Task: estimate the AFQMC on the volume (with the RPA's size correction and r2SCAN+rVV10's curve) result for cubic Na3Sb.
Answer: AFQMC bulk modulus 26 GPa and V0 (AFQMC) 25.74 Å3/atom
As measured, Na3Sb (P63/mmc) has a volume of 29.48 Å³/atom (diffraction).